First-principles data

[PET-MAD-S 1.6 (machine-learned potential)] TaBiTe4 (Pmn21): formation energy from the elements = -0.3 eV/atom
[optB88-vdW] Sb4SeSTe4 (Pm), ultrathin sheet, 1 layer: formation energy from the elements = -0.1 eV/atom
[PET-OMAD-S (machine-learned potential)] SnCu2Ag (P21/m): formation energy from the elements = 0.0 eV/atom
[DFT-PBEsol] FeCu (P4/mmm): formation energy from the elements = 0.2 eV/atom; vs measured: FeCu (alloy, Fm-3m): formation enthalpy 25.99 kJ/mol (DSC heat of decomposition into Fe and Cu)
[TPSS] galena (PbS) (remark: doubtful: it includes the strain energy of another functional's geometry): formation energy from the elements = -0.6 eV/atom; vs measured: formation enthalpy -100 kJ/mol (298 K)
[DFT (r2SCAN)] SiSn (Cm) (remark: doubtful: it includes the strain energy of another functional's geometry): formation energy from the elements = 0.2 eV/atom
[PET-MAD-S 1.6 (machine-learned potential)] AlScIn4N6 (P3m1): formation energy from the elements = -0.6 eV/atom
[TPSS] Ge4BiSb3Se10 (Pm) (remark: doubtful: it includes the strain energy of another functional's geometry): formation energy from the elements = -0.2 eV/atom
[MACE-MPA-0 (machine-learned potential)] NiAs-type MoN: formation energy from the elements = -0.2 eV/atom; vs measured: MoN (phase not stated): formation enthalpy -70 kJ/mol
[SevenNet-0 (machine-learned potential)] Ti2TaHfO8 (C2/m): formation energy from the elements = -3.1 eV/atom
[SevenNet-0 (machine-learned potential)] ZnMg3KAsO3 (Amm2): formation energy from the elements = -1.5 eV/atom
[MACE-MPA-0 (machine-learned potential)] Fe2P-type BaCl2: formation energy from the elements = -2.7 eV/atom; vs measured: BaCl2 (Pnma): formation enthalpy -855.3 kJ/mol, or -2.955 eV/atom (quoted from a thermochemical compilation)
[PET-OMat-S (machine-learned potential)] VTiNbTaSe8 (P-1): formation energy from the elements = -0.7 eV/atom
[DFT-PBE] AlInO3 (C2/m): formation energy from the elements = -2.2 eV/atom
[DFT (LDA)] PbSi5 (P3m1) (remark: doubtful: it includes the strain energy of another functional's geometry): formation energy from the elements = 0.2 eV/atom
[DFT-PBE] Ga6Te3SeS2, ultrathin sheet: formation energy from the elements = -0.5 eV/atom